Computed values

MnV5O12 [P2/c] / r2SCAN+U / frequency of the lowest-lying optic mode at the zone centre: -219 cm^-1
MgNi4H5 [I4/m] / r2SCAN / bulk modulus K: 157 GPa
Cs6K4Pd3Pt2C10 [P1] / r2SCAN / formation energy: -0.09 eV atom⁻¹
MoReSi2 [P2_1], (10-1) surface / r2SCAN / surface energy per unit area: 2.40 J m-2
Cu2MgTiO4 [P2/m] / r2SCAN / density: 4.84 g cm⁻³ / formation energy ΔEcp relative to the most competing phases: 27 meV atom⁻¹ / E_coh: 5.38 eV atom⁻¹
Ca3LaIr [P4/mmm] / r2SCAN, from the optical spectrum / Drude plasma energy ħω_p: 3.07 eV
La2WO6 [P31c] / r2SCANh / calculated band-gap energy: 4.36 eV
LiSiC2 [I41/a] / r2SCAN / total magnetic moment per atom: 0.00 μB per atom
KBC5 [Pmm2] / HSE06 / V/N: 12.7 Å3/atom
K2NiF5 [Pnma] / r2SCAN+U / lowest q = 0 optical vibrational frequency among the two magnetically ordered states: 65 cm^-1 / spin-phonon frequency shift Δω at Γ: 23 cm^-1
Lu3Au3Bi4 [I-43d] / r2SCAN+rVV10 / bulk modulus K: 84 GPa
Y3MgN [Pm-3m] / r2SCAN / total magnetic moment per atom: 0.00 μB per atom
NaSbTe2 [R-3m] / DD-r2SCANH with spin-orbit coupling / calculated band-gap energy: 1.02 eV [lab value: NaSbTe2 (alloy, Fm-3m): band gap 0.47 eV]
Cs3CuO3 [P2_1/c] / r2SCAN+U / density: 5.30 g cm⁻³ / formation energy ΔEcp relative to the most competing phases: 47 meV atom⁻¹
ZnGa2GeP4 [I-4] / HSE06 / calculated direct gap Eg^dir: 1.88 eV
CrTiN2 [R-3m] / r2SCAN / site magnetic moment (max.): 2.23 μ_B / saturation magnetization: 0.65 T / modulus of the electron spin polarization P(EF): 81 % / energy by which FM order is favored over the best competing order: 132 meV per magnetic atom